At the DFT (LDA) level, Li2ScTa (Pmm2) (+1.5% axial strain in the [100] direction) shows a volume of 18 Å³/atom. At the DFT-PBEsol level, HfTi5N6 (P2/m) (-3.6% (001) biaxial strain, out-of-plane dimension fixed) shows a density of states within about 0.4 eV of the Fermi level of 0.354 states/eV per atom, an energy relative to the unstrained cell of 58.91 meV/atom and a mean in-plane stress, positive in tension of -29.02 GPa. At the PET-OMat-S (machine-learned potential) level, wurtzite MgS (ε_biax = +1.6% in the (0001) plane) shows an energy relative to the unstrained cell of 3.177 meV/atom and a mean in-plane stress, positive in tension of 1.375 GPa. At the DFT-PBEsol level, ordered Si0.875Ge0.125 (P-43m) (ε_biax = +1.2% in the (001) plane) shows a volume of 21 Å³/atom. At the PET-OMat-S (machine-learned potential) level, Ru5Co3Al8 (Pmmm) shows an energy of formation of -0.6 eV/atom. At the SevenNet-l3i5 (machine-learned potential) level, In2Al5P7 (I-4m2) shows an elastic constant C44 of 48.84 GPa. At the DFT-PBEsol level, SrCa2F6 (P-3m1) shows an elastic Debye temperature of 439.9 K. According to DFT-PBEsol, ordered Cd0.5Zn0.5S (P3m1) has a calculated smallest direct gap of 1.204 eV. At the PBE+U level, Cs4V5O12 (P-3m1) shows an energy of formation of -2.1 eV/atom. At the LAK level, rocksalt TiN (ε_biax = +3% in the (110) plane) shows a volume of 10 Å³/atom. In the lab, unstrained TiN (Fm-3m) shows a volume of 9.51 Å³/atom (diffraction). According to CHGNet 0.3.0 (machine-learned potential), β-TaNO (P21/c) (-2.4% uniaxial strain along [001]) has an energy relative to the unstrained cell of 4.238 meV/atom and a uniaxial stress, positive in tension of -4.744 GPa. According to DFT-PBEsol, ordered HfS0.5Se1.5 (P-3m1) (P-3m1-ordered, unlike-pair fraction 12%) (remark: doubtful: it includes the strain energy of another functional's geometry) has an energy of formation of -1.5 eV/atom.